DFT results

According to DFT (r2SCAN), MgHf3B8 (space group P6/mmm) has a volume of 9.8 Å³ per atom.
According to r2SCAN+rVV10, hexagonal Rh2IrTe3 (space group P6_3/mmc) has a volume of 19.9 Å³ per atom.
At the DFT (r2SCAN) level, orthorhombic InGa10N11 (space group Imm2) shows a volume of 11.7 Å³ per atom.
At the r2SCAN+rVV10 level, hexagonal digallium monosulfide (Ga2S) (space group P6_3/mmc) shows a volume of 18.4 Å³ per atom.
According to DFT (r2SCAN), orthorhombic Sc2ZrGeN (space group Cmcm) has a volume of 16.8 Å³ per atom.
At the DFT (r2SCAN) level, trigonal Sc6Sb2SeBr6 (space group P-31m) shows a volume of 26.9 Å³ per atom.
At the r2SCAN+rVV10 level, rhombohedral RbPd2S3 (space group R-3m) shows a volume of 23.4 Å³ per atom.
At the DFT (r2SCAN) level, tetragonal MgNb6In2 (space group I4/mmm) shows a volume of 19.1 Å³ per atom.
At the HSE06+D3 level, rhombohedral AgAsO3 (space group R-3) shows a volume of 11.6 Å³ per atom. When AgAsO3 (Pca21) is measured, the volume is 13.57 Å³/atom (diffraction).
According to r2SCAN+rVV10, trigonal MgBe3NOF9 (space group P3c1) has a volume of 11.5 Å³ per atom.
At the DFT (r2SCAN) level, Sn4TeSe7 (space group R3m) shows a volume of 28.2 Å³ per atom.
At the r2SCAN+rVV10 level, orthorhombic palladium(IV) oxide (PdO2) (space group Pbcn) shows a volume of 10.8 Å³ per atom.
According to DFT (r2SCAN), monoclinic ordered CdGeAs0.5P1.5 (space group C2) has a volume of 23.1 Å³ per atom.
At the HSE06+D3 level, GaSiSbTe (space group R3m) shows a volume of 27.5 Å³ per atom.
According to DFT (r2SCAN), orthorhombic MnIrSn (space group Cmcm) has a volume of 17.2 Å³ per atom. Experimentally, MnIrSn (F-43m) has a volume of 19.69 Å³/atom (diffraction).
At the r2SCAN+rVV10 level, rock-salt yttrium monotelluride shows a volume of 28.9 Å³ per atom. In experiments on it, the volume is 28.57 Å³/atom (diffraction).
According to DFT (r2SCAN), Tl2In2Ga2Te9 (space group P-4) has a volume of 34.0 Å³ per atom.
According to r2SCAN+rVV10, tetragonal indium(II) oxide (InO) (space group I4/mmm) has a volume of 18.0 Å³ per atom.
At the DFT (r2SCAN) level, DyTa7O19 (space group P-6c2) shows a volume of 12.3 Å³ per atom.
At the DFT (r2SCAN) level, triclinic K2SiS4 (space group P-1) shows a volume of 26.8 Å³ per atom.
At the r2SCAN+rVV10 level, triclinic ordered Cs0.5Li0.5BeI2Br (space group P1) shows a volume of 33.1 Å³ per atom.
According to DFT (r2SCAN), Hf2TaPt6 (space group Cmcm) has a volume of 16.8 Å³ per atom.
At the DFT (r2SCAN) level, trigonal CuAg2Zn3 (space group P-3m1) shows a volume of 14.6 Å³ per atom.
At the DFT-PBEsol level, monoclinic Cu3AgP8 (space group P2_1/c) shows a volume of 16.2 Å³ per atom.
At the DFT (r2SCAN) level, vanadium(IV) oxide(M1) (space group P2_1/c) shows a volume of 9.7 Å³ per atom. When VO2 (P21/c) is measured, the volume is 9.84 Å³/atom (diffraction).
At the DFT (r2SCAN) level, SiPF7 (space group P213) shows a volume of 15.9 Å³ per atom.
At the DFT (r2SCAN) level, trigonal NaAgZn4Sc2O8 (space group P-3m1) shows a volume of 12.3 Å³ per atom.
According to r2SCAN+rVV10, tetragonal MgIn2GeN4 (space group I-4) has a volume of 13.4 Å³ per atom.
According to r2SCAN+rVV10, trigonal MnGe4Te2 (space group P-3m1) has a volume of 25.6 Å³ per atom.
At the DFT-PBEsol level, TiNb4O5 (space group R-3m) shows a volume of 12.0 Å³ per atom.
According to r2SCAN+rVV10, monoclinic bismuth iodate sulfate (Bi(IO3)(SO4)) (space group P2_1/c) has a volume of 13.3 Å³ per atom.
At the DFT (r2SCAN) level, Hf3NiGe3 (space group C2/m) shows a volume of 16.9 Å³ per atom.